Within DD-r2SCANH with spin-orbit coupling, Al$_{5}$CuTe$_{8}$ (P-42m) is found to have a calculated band gap of 1.8 eV.

Within HSE06, CdIn2S4 (Fd-3m) is found to have a calculated band gap of 2.2 eV. Experiment gives CdIn2S4 (Fd-3m) a band gap of 2.3 eV (thiospinel, powder, UV-vis/NIR diffuse reflectance).

ordered Ga$_{0.5}$Al$_{0.5}$Te (P-6m2) was studied in r2SCAN, where its calculated band gap equals 1.1 eV.

Within DD-r2SCANH with spin-orbit coupling, Al$_{3}$CuAs$_{2}$Se$_{2}$ (P-4m2) is found to have a calculated band gap of 2.1 eV.

Within HSE06, TlTeS (P1) is found to have a calculated band gap of 1.3 eV.

chromatite (calcium chromate) was studied in HSE06, where its calculated band gap equals 3.7 eV.

double perovskite NbScSr$_{2}$O$_{6}$ (P2$_{1}$/c) was studied in DD-r2SCANH with spin-orbit coupling, where its calculated band gap equals 5.5 eV.

CaAs$_{2}$O$_{6}$ (P6$_{3}$/mcm) was studied in HSE06, where its calculated band gap equals 5.7 eV.

YAlGeO5 (Pbam) was studied in DD-r2SCANH with spin-orbit coupling, where its calculated band gap equals 7.5 eV.

Within revTPSS, NiAs-type chromium antimonide is found to have a calculated band gap of 0.0 eV. In the lab, it shows a band gap of 0 eV (a metal, no gap).

SnHgK$_{2}$Te$_{4}$ (I-42m) was studied in HSE06, where its calculated band gap equals 1.3 eV.

Within r2SCAN, Re$_{2}$N (P-31m) is found to have a calculated band gap of 0.0 eV.

ScNaTe$_{2}$ (R-3m) was studied in HSE06, where its calculated band gap equals 1.4 eV. When it is measured, the band gap is 1.2 eV (powder, optical absorption).

Within HSE06, SnSc$_{2}$Te$_{4}$ (C2/m) is found to have a calculated band gap of 1.2 eV.

Within HSE06, CuLaBaTe$_{3}$ (Pnma) is found to have a calculated band gap of 1.4 eV.

Within HSE06+D3, La$_{2}$TeS$_{2}$ (P-3m1) is found to have a calculated band gap of 2.6 eV.

SnMgTm (I4/mmm) was studied in r2SCAN (remark: 4f levels left out), where its calculated band gap equals 0.0 eV.

ScInS3 (Cmc21) was studied in HSE06, where its calculated band gap equals 2.6 eV.

Within HSE06, DyKSe$_{4}$ (P4/nbm) (remark: 4f levels left out) is found to have a calculated band gap of 1.2 eV.

La$_{2}$GeH$_{2}$ (P-3m1) was studied in HSE06, where its calculated band gap equals 0.1 eV.

Cu2CdSiS4 (I-42m) was studied in HSE06, where its calculated band gap equals 2.3 eV. In experiments on Cu2CdSiS4 (orthorhombic, Pmn21), the band gap is 2.45 eV.

Within r2SCAN, NpSc$_{6}$O$_{12}$ (R-3) is found to have a calculated band gap of 2.2 eV.

ZnY$_{2}$S$_{4}$ (Pnma) was studied in r2SCAN, where its calculated band gap equals 2.8 eV.

Within B3LYP, calcium azide (Fddd) is found to have a calculated band gap of 5.1 eV.

Rb$_{2}$CdC$_{2}$O$_{6}$ (R-3m) (start: r²SCAN) was studied in GW (G0W0 from r2SCAN), where its calculated band gap equals 6.0 eV.

AlBiTeCl$_{4}$ (I-4) was studied in r2SCAN+rVV10, where its calculated band gap equals 2.4 eV.

Na5Tm4Si4O16F (I-4) was studied in HSE06 (remark: 4f levels left out), where its calculated band gap equals 6.8 eV.

Within HSE06, BaGa2As2 (P21/c) is found to have a calculated band gap of 1.7 eV.

Zn$_{3}$Te$_{2}$Se (Cc) was studied in r2SCAN+rVV10, where its calculated band gap equals 1.7 eV.

Within r2SCAN, RuAs$_{4}$ (C222$_{1}$) is found to have a calculated band gap of 0.4 eV.

h-terbium indate was studied in HSE06 (remark: 4f levels left out), where its calculated band gap equals 3.6 eV.

Within r2SCAN, calcia (Pm-3m) is found to have a calculated band gap of 3.3 eV. When CaO (NaCl type, Fm-3m) is measured, the band gap is 7.0 eV (approximate value).